Computed values

When chalcopyrite BeSnAs2 in I-42d is calculated with HSE, the calculated band gap is 1.32 eV. When CsAuSe2 in P4/mbm is calculated with r²SCAN, the energy of formation is -0.73 eV/atom. When Ba4Ge2Te5Se3 in P1 is calculated with r²SCAN, the density is 5.20 g/cm³, the energy above competing phases is 12 meV/atom and the cohesive energy is 3.88 eV/atom. We ran r²SCAN on Al72AsO72N23 in P3m1 and found that its density is 3.77 g/cm³, its energy above competing phases is 89 meV/atom and its cohesive energy is 6.16 eV/atom. When the (001) surface of Pr2Ni5B4 in C2/m is calculated with r²SCAN, the adsorption energy of Cl by r2SCAN is -2.932 eV. When the (10-12) face of Fe2Co3Al in P-3m1 is calculated with RPBE (remark: on (10−12), next to Co and Fe), the energy of H2's fragments side by side in RPBE is -1.01 eV. We ran r²SCAN on TlAg16Mg7O32 in I-4 and found that its energy of formation is -0.80 eV/atom. When ZnBe2Te3 in Cc is calculated with r²SCAN, the density is 5.27 g/cm³, the energy above competing phases is 10 meV/atom and the cohesive energy is 3.14 eV/atom. We ran r²SCAN on the (11-3) surface of LiLa2RuO6 in P21/c and found that its surface energy is 1.16 J/m2. We ran the RPA on formation and cohesion (on r2SCAN's orbitals) on Hf3N in R-3c and found that its formation energy by the RPA is -0.93 eV per atom and its cohesive energy by the RPA is 6.88 eV per atom. We ran HSE on LiAgGa2S4 in I-4 and found that its calculated least direct gap is 3.20 eV, its calculated band gap with spin-orbit coupling is 3.20 eV, its density is 3.80 g/cm³ and its energy above competing phases is -1 meV/atom. We ran r2SCAN+U on the (10-14) face of O3-type potassium chromite and found that its surface energy is 0.69 J/m2. We ran r²SCAN on MnCo8 in I4/mmm and found that its density is 8.73 g/cm³, its cohesive energy is 4.54 eV/atom and its states at Fermi level is 0.58 per eV per atom. We ran r2SCAN+rVV10 on Ag2Ga2Se3S in C2 and found that its energy of the cheapest swap of two unlike atoms is 1.53 eV. We ran r²SCAN on argyrodite-type Ag7AsS6 and found that its volume is 20.7 Å³/atom. As measured, it has a volume of 20.52 Å³/atom (diffraction). We ran r²SCAN on the (11-21) face of Er3CuAl3Sn2 in P-62m and found that its surface energy is 1.11 J/m2.